Computed values

Calculations on Li2PdI6 in I4/mmm with GGA-PBE (remark: without LO-TO splitting) yield an ω_max(Γ) of 204 1/cm. In the lab, unstrained KNiF3 (Pm-3m) shows a highest zone-centre phonon of 447.5 cm⁻¹ (infrared reflectivity fit). Calculations on cubic perovskite KNiF3 in Pm-3m (+1.5% biaxial strain in the (001) plane) with LDA+U (remark: not the ground state; without LO-TO splitting) yield an ω_max(Γ) of 517 1/cm. Calculations on L10 AuAg (+3% uniaxial strain along [100]) with EAM (force field) (remark: without LO-TO splitting) yield an ω_max(Γ) of 157 1/cm. With SevenNet-0 (machine-learned potential), we obtain for CrMoN2 in Pmm2 (remark: without LO-TO splitting) an ω_max(Γ) of 649 1/cm. Experiment gives KF (Fm-3m) a highest zone-centre phonon of 185.8 cm⁻¹. With DFT-LDA, we obtain for carobbiite (KF) (remark: without LO-TO splitting) an ω_max(Γ) of 211 1/cm. With RPBE, we obtain for half-Heusler LuPtBi (remark: without LO-TO splitting) an ω_max(Γ) of 116 1/cm. With PET-MAD-S 1.6 (machine-learned potential), we obtain for K2Na2PBr in P4mm (remark: without LO-TO splitting) an ω_max(Γ) of 259 1/cm. Calculations on Tl3NbSe4 in I-43m (on the lattice of Tl3VSe4) with GGA-PBE (remark: without LO-TO splitting) yield an ω_max(Γ) of 306 1/cm. With GFN1-xTB (tight binding), we obtain for CuPt-ordered Ga2PAs (+1.5% uniaxial strain along [0001]) (remark: without LO-TO splitting) an ω_max(Γ) of 291 1/cm. With r²SCAN, we obtain for half-Heusler YPtBi (+1.6% uniaxial strain along [001]) (remark: without LO-TO splitting) an ω_max(Γ) of 162 1/cm. Calculations on CdZnSSe in P3m1 with GGA-PBEsol (remark: without LO-TO splitting) yield an ω_max(Γ) of 279 1/cm. Calculations on Cu2AuCl3 in P-3m1 with GGA-PBEsol (remark: without LO-TO splitting) yield an ω_max(Γ) of 225 1/cm. Experimentally, unstrained CoSi (P213) has a highest zone-centre phonon of 420 cm⁻¹ (single crystal, infrared reflectivity). Calculations on B20 CoSi (+1% biaxial strain in the (001) plane, other dimensions held) with GFN1-xTB (tight binding) (remark: without LO-TO splitting) yield an ω_max(Γ) of 394 1/cm. With PET-OMat-S (machine-learned potential), we obtain for LiAgIn2Se4 in I-4 (remark: without LO-TO splitting) an ω_max(Γ) of 308 1/cm. Experiment gives unstrained PbTiO3 (tetragonal perovskite, P4mm) a highest zone-centre phonon of 626.8 cm⁻¹ (ceramic, 300 K, unpolarised Raman). With WC, we obtain for tetragonal PbTiO3 in P4mm (+1.5% biaxial strain in the (100) plane) (remark: without LO-TO splitting) an ω_max(Γ) of 615 1/cm. Calculations on KCuH3 in Pm-3m with GGA-PBEsol (remark: without LO-TO splitting) yield an ω_max(Γ) of 1006 1/cm. With SevenNet-0 (machine-learned potential), we obtain for NaLaZr2O6 in I-42m (remark: without LO-TO splitting) an ω_max(Γ) of 772 1/cm. Calculations on HfWB in P3m1 with PET-OMat-S (machine-learned potential) (remark: without LO-TO splitting) yield an ω_max(Γ) of 639 1/cm. Calculations on TaNbC2 in P-6m2 (at 20 GPa) with PET-OMAD-S (machine-learned potential) (remark: without LO-TO splitting) yield an ω_max(Γ) of 716 1/cm. Calculations on Al2B3N4As in Cm with PET-OMAD-S (machine-learned potential) (remark: without LO-TO splitting) yield an ω_max(Γ) of 1005 1/cm. Calculations on CdHgTe2 in P-4m2 with GGA-PBE (remark: without LO-TO splitting) yield an ω_max(Γ) of 143 1/cm. Calculations on KNaTa2O6 in P4/mmm with GGA-PBEsol (remark: without LO-TO splitting) yield an ω_max(Γ) of 872 1/cm. Calculations on cubic MoC in Fm-3m with GGA-PBE (remark: without LO-TO splitting) yield an ω_max(Γ) of 376 1/cm. With PET-OMat-S (machine-learned potential), we obtain for alpha-LiAlO2 in R-3m (-0.5% uniaxial strain along [0001]) (remark: without LO-TO splitting) an ω_max(Γ) of 698 1/cm. Calculations on KNbS3 in R3m with DFT-LDA (remark: without LO-TO splitting) yield an ω_max(Γ) of 398 1/cm. Calculations on Mg3Na2P2S in P4/mmm with GGA-PBEsol (remark: without LO-TO splitting) yield an ω_max(Γ) of 400 1/cm. Calculations on Pb3SnO in Pm-3m with GGA-PBE (remark: without LO-TO splitting) yield an ω_max(Γ) of 64 1/cm. Calculations on BiGa4AlN6 in P3m1 with PET-MAD-S 1.6 (machine-learned potential) (remark: without LO-TO splitting) yield an ω_max(Γ) of 731 1/cm. Calculations on Y2O2Te in I4/mmm (+2% biaxial strain in the (001) plane) with GGA-PBEsol (remark: without LO-TO splitting) yield an ω_max(Γ) of 491 1/cm. With MEAM (force field), we obtain for CoNi3 in R-3m (remark: without LO-TO splitting) an ω_max(Γ) of 308 1/cm. Calculations on a 2D slab of C with WC (remark: without LO-TO splitting) yield an ω_max(Γ) of 1589 1/cm. Calculations on RuNiSi4 in R-3m with PET-OMat-S (machine-learned potential) (remark: without LO-TO splitting) yield an ω_max(Γ) of 344 1/cm.